First-principles data

With vdW-DF, we obtain for ZnCdMg6O8 in C2/m (ε_[100] = +0.75%, uniaxial) a hole mass (harmonic mean over directions) of 1.126 m_e, an energy relative to the unstrained cell of 0.509 meV/atom and a uniaxial stress, positive in tension of 2.000 GPa.
With rVV10, we obtain for Al2B3N3P2 in Cm (at 5 GPa) a hole mass (harmonic mean over directions) of 0.456 m_e.
With TPSS, we obtain for Bi2GaTl in P-4m2 (keeping the InGaBi2 lattice) (remark: doubtful) a density of states within about 0.2 eV of the Fermi level of 0.286 states/eV per atom.
Calculations on PtCo2Fe3 in P2/m with DFT-PBEsol yield a net magnetic moment of 2.0 μB/atom.
Calculations on Ag3Pd2 in P4/mmm with DFT (LDA) yield a volume of 15 Å³/atom.
With SevenNet-0 (machine-learned potential), we obtain for GaIn2Lu in P4/mmm (ε_[100] = +0.8%, uniaxial) a volume of 23 Å³/atom.
With HSE06@PBE, we obtain for AlInO3 in R-3c (keeping the LaAlO3 lattice) a calculated band gap of 2.9 eV.
With DFT-PBEsol, we obtain for ZrAl2BaO6 in P21/m (at 3 GPa) a hole mass (harmonic mean over directions) of 1.386 m_e.
With SevenNet-l3i5 (machine-learned potential), we obtain for SnAlMg6 in P-6m2 (ε_biax = +1.5% in the (11-20) plane) a volume of 22 Å³/atom.
With DFT-PBE, we obtain for Al2In2PAs2Sb in Pmm2 a calculated band gap of 0.4 eV.
Calculations on Nb2CN in Imma with LDA (VWN) (remark: doubtful: it includes the strain energy of another functional's geometry) yield an energy relative to the P4/mmm order of -11.10 meV/atom.
Calculations on GaIn3Te2Se2 in C2 (ε_[001] = -2.4%, uniaxial) with DFT (r2SCAN) yield a longest distance from In to its first shell of neighbours of 4.647 Å and a mean transverse strain of 1.009 %.
Calculations on ZnHgMg2O4 in P4mm with DFT-PBE yield a formation energy of -1.6 eV/atom.
With rev-vdW-DF2, we obtain for BiMoF in P-6m2 (keeping the MoSbF lattice) a net magnetic moment of 0.4 μB/atom.
Calculations on beta-cobalt (magnetic ordering: ferromagnetic) with DFT (LDA) yield a volume of 10 Å³/atom. In experiments on Co (Fm-3m), the volume is 11.13 Å³/atom (291 K, diffraction).
Calculations on Ag2In2SeTe3 in Pm (Pm order with 58% unlike pairs) with PBE+D3(BJ) (remark: doubtful: it includes the strain energy of another functional's geometry) yield a formation energy of -0.2 eV/atom.
Calculations on BST50 in Imm2 (ε_biax = +1.2% in the (010) plane) with rigid-ion Morse (force field) (remark: doubtful) yield a volume of 13 Å³/atom.
Calculations on ZnCdS2 in R3m (ε = -2.4% along [0001], all other strain components zero) with DFT (r2SCAN) yield a mean electron effective mass of 0.18 m_e.
With revPBE, we obtain for a sheet of NiCoSeTe a density of states within about 0.2 eV of the Fermi level of 0.939 states/eV per atom, a spin polarisation near the Fermi level of 32.81 % and a largest spin moment on one atom of 1.218 μB.
With PET-OMAD-S (machine-learned potential), we obtain for Al2Nb5C3 in R-3m a lowest optical phonon at the zone centre (negative if imaginary) of 70.99 cm⁻¹.
With SevenNet-0+D3(BJ) (machine-learned potential), we obtain for SnGeO4 in Pmn21 (ε_biax = -2% in the (010) plane) a volume of 11 Å³/atom.
With DFT-PBE, we obtain for PbGe3 in P3m1 (keeping the SnGe3 lattice) a density of states within about 0.4 eV of the Fermi level of 0.178 states/eV per atom.
With PET-OMat-S (machine-learned potential), we obtain for InGaAsSb in Pmm2 (-1.5% biaxial strain in the (010) plane) an energy relative to the unstrained cell of 4.143 meV/atom and a mean in-plane stress, positive in tension of -1.489 GPa.
Calculations on Ti4ZrHfN6 in C2/m with optB88-vdW (remark: doubtful: it includes the strain energy of another functional's geometry) yield a formation energy of -2.0 eV/atom.
With SevenNet-0 (machine-learned potential), we obtain for WMo2N3 in C2/m (-1.2% uniaxial strain along [001]) an energy relative to the unstrained cell of 3.134 meV/atom and a uniaxial stress, positive in tension of -8.037 GPa.
Calculations on Au4In7Bi in Amm2 (+2.4% biaxial strain in the (100) plane, other dimensions held) with RPBE yield a density of states within about 0.4 eV of the Fermi level of 0.387 states/eV per atom and a mean in-plane stress, positive in tension of 2.218 GPa.
With DFT-PBEsol, we obtain for FeSc2CaO6 in R-3 (keeping the CaLa2FeO6 lattice) a mean distance to the nearest neighbour of 2.023 Å and a mean distance from the Sc site to its 6 nearest neighbours of 2.168 Å.
Calculations on ScGe2TaO6 in Fm-3m with PW91 yield a formation energy of -2.0 eV/atom.
With PBE+D3(BJ), we obtain for Mo2WVS8 in P-6m2 a calculated band gap of 0.0 eV.
Calculations on CoZnTe2 in P-4m2 (-1.5% biaxial strain in the (001) plane) with DFT (r2SCAN) yield a largest spin moment on one atom of 2.053 μB.
With PBEsol+SOC, we obtain for MoTaN2 in P4/mmm (remark: doubtful) a density of states within about 0.2 eV of the Fermi level of 0.565 states/eV per atom.
Calculations on Al2Ga2La3Cl in Cm (ε = +1.6% along [010], all other strain components zero) with MACE-MPA-0 (machine-learned potential) yield an energy relative to the unstrained cell of 1.879 meV/atom and a uniaxial stress, positive in tension of 1.498 GPa.